DFT results

Se₂TeZn₃ (P6₃mc, No. 186) | PBEsol | cell volume per atom: 24 Å³ per atom
AlN₃ScY (P3m1, No. 156) | LDA | cell volume per atom: 11 Å³ per atom
cubic germanium monoselenide | PBEsol | cell volume per atom: 21 Å³ per atom; vs observed: GeSe (Pnma): volume 22.57 Å³/atom (diffraction)
rock-salt SrSe (Fm-3m) | PET-MAD-S 1.6 (machine-learned potential) | cell volume per atom: 31 Å³ per atom; vs observed: volume 30.23 Å³/atom (diffraction)
CoGePt₅Si₂ (Pm, No. 6), (001)-plane biaxial strain: +2% | PBEsol | cell volume per atom: 14 Å³ per atom
mercurous oxide (Hg₂O) (Pn3̄m, No. 224) | LDA | cell volume per atom: 22 Å³ per atom
silicon dioxide (SiO₂) (C2, No. 5) | WC | cell volume per atom: 17 Å³ per atom; vs observed: SiO2 (P3221): volume 12.55 Å³/atom (diffraction)
NiP₂Rb₂ (Cmcm, No. 63) | PBE | cell volume per atom: 28 Å³ per atom
Li2Zn2GaSb (Pm) | PBE | cell volume per atom: 19 Å³ per atom
Cd₃SeTe₃Zn (R3m, No. 160), 0.5 GPa | Stillinger-Weber (force field) | cell volume per atom: 31 Å³ per atom
TiMoSi4 (Amm2), +3% biaxial strain in the (001) plane | PBE | cell volume per atom: 15 Å³ per atom
Sn2Ge3Si3 (P3m1) | r²SCAN | cell volume per atom: 25 Å³ per atom
GeInO₇SiY (P1, No. 1) | PBE | cell volume per atom: 13 Å³ per atom
COPbSn (P3m1, No. 156) | rev-vdW-DF2 | cell volume per atom: 19 Å³ per atom
CoIrNi₂Si₈ (R3̄m, No. 166), +2% uniaxial strain parallel to [0001] | PBEsol | cell volume per atom: 14 Å³ per atom
Co4HfZrSi4 (C2/m), +1.5% uniaxial strain along [001] | PET-OMat-S (machine-learned potential) | cell volume per atom: 14 Å³ per atom